First-principles data

With PET-OMAD-S (machine-learned potential), we obtain for ZrSi3Ge4 in Pmm2 an average volume per atom of 23.0 A^3/atom.
Calculations on SrCdDySbO6 in F-43m with PBE yield an average volume per atom of 14.5 A^3/atom.
With WC, we obtain for ordered Hf0.5Zr0.5Mo2N3 in P3m1 an average volume per atom of 10.5 A^3/atom.
With PBE, we obtain for Zn3PBi in Pmm2 an average volume per atom of 22.8 A^3/atom.
With PBEsol, we obtain for β-Ag2Te (-0.8% biaxial strain in the (010) plane) an average volume per atom of 21.6 A^3/atom. When unstrained Ag2Te (P21/c) is measured, the volume is 22.61 Å³/atom (diffraction).
With PET-MAD-S 1.6+D3(BJ) (machine-learned potential), we obtain for w-AlN an average volume per atom of 10.3 A^3/atom. Measurements on AlN (P63mc) find a volume of 10.43 Å³/atom (diffraction).
Calculations on Ni4Cu3Sn7 in P3m1 with MACE-MPA-0 (machine-learned potential) yield an average volume per atom of 20.5 A^3/atom.
With MACE-MPA-0 (machine-learned potential), we obtain for Ca2In2O5 in Ima2 (+1% biaxial strain in the (001) plane) an average volume per atom of 14.9 A^3/atom.
With PBE, we obtain for Ba3ZrNb2O9 in Cmmm an average volume per atom of 14.4 A^3/atom.
Calculations on Ba2SrTi3O9 in Amm2 with rigid-ion Morse (force field) (remark: doubtful) yield an average volume per atom of 12.6 A^3/atom.
Calculations on Cs2CuInBr6 in Fm-3m with PBE+D3 yield an average volume per atom of 32.4 A^3/atom.
With PET-OMAD-S+D3(BJ) (machine-learned potential), we obtain for ordered W0.5Mo0.5S2 in P-6m2 (+1% uniaxial strain along [0001]) an average volume per atom of 16.5 A^3/atom.
With SevenNet-l3i5 (machine-learned potential), we obtain for HfZrNb2O8 in Pm (remark: doubtful: it relaxed to a cell whose proportions differ from the given one's by over 8%) an average volume per atom of 11.8 A^3/atom.
Calculations on YInN2 in R-3m with LAK yield an average volume per atom of 14.0 A^3/atom.
Calculations on Cs2RbTaSe8 in I-42m with LDA yield an average volume per atom of 30.2 A^3/atom.
Calculations on SnSSe in P-3m1 with r²SCAN+D3(BJ) (remark: doubtful) yield an average volume per atom of 24.6 A^3/atom.
With LDA, we obtain for TaSe2 in P63/mmc an average volume per atom of 20.8 A^3/atom. Measurements on TaSe2 (P63/mmc) find a volume of 21.58 Å³/atom (diffraction).
Calculations on Ca2VN3 in C2/c with PBEsol yield an average volume per atom of 13.7 A^3/atom. In the lab, it shows a volume of 14.09 Å³/atom (293 K, diffraction).
Calculations on MoO3 in Ama2 with optB88-vdW yield an average volume per atom of 15.4 A^3/atom. When MoO3 (Pnma) is measured, the volume is 12.69 Å³/atom (diffraction).
With RPBE, we obtain for ordered Ge0.5Si0.5O2 in Cmmm (+2% biaxial strain in the (100) plane) an average volume per atom of 9.4 A^3/atom.
Calculations on Zn8S7Se in P3m1 with MACE-MPA-0 (machine-learned potential) yield an average volume per atom of 20.6 A^3/atom.
Calculations on Ti2AgCu in P4mm with MACE-MPA-0 (machine-learned potential) yield an average volume per atom of 15.9 A^3/atom.
Calculations on Sc2TaVO8 in I-4 with r²SCAN+rVV10 yield an average volume per atom of 10.6 A^3/atom.
With r²SCAN, we obtain for TiSnSi2O8 in Pm an average volume per atom of 9.5 A^3/atom.
Calculations on ordered ZnSe0.5Te0.5 in R3m (+1.5% biaxial strain in the (0001) plane) with PBEsol yield an average volume per atom of 25.7 A^3/atom.
With LDA, we obtain for hexagonal GeSb4Te7 an average volume per atom of 30.3 A^3/atom.
With LDA, we obtain for Mn6PtNi in P4/mmm (remark: doubtful) an average volume per atom of 10.7 A^3/atom.
Calculations on CdSn2Se2Te in C2 with PET-OMat-S (machine-learned potential) yield an average volume per atom of 28.3 A^3/atom.
With PET-OMAD-S+D3(BJ) (machine-learned potential), we obtain for InGa2PAs2 in Imm2 (-1% biaxial strain in the (001) plane) an average volume per atom of 22.6 A^3/atom.
With PBE+U, we obtain for Ag2MnCoO3 in P212121 an average volume per atom of 15.2 A^3/atom.
Calculations on ordered NaCl0.8Br0.2 in R-3m (+2.4% biaxial strain in the (0001) plane) with PET-MAD-S 1.6+D3(BJ) (machine-learned potential) yield an average volume per atom of 22.7 A^3/atom.
Calculations on hexagonal close-packed Ru (-1% biaxial strain in the (0001) plane) with CHGNet 0.3.0 (machine-learned potential) yield an average volume per atom of 13.9 A^3/atom. In experiments on unstrained Ru (P63/mmc), the volume is 13.55 Å³/atom (diffraction).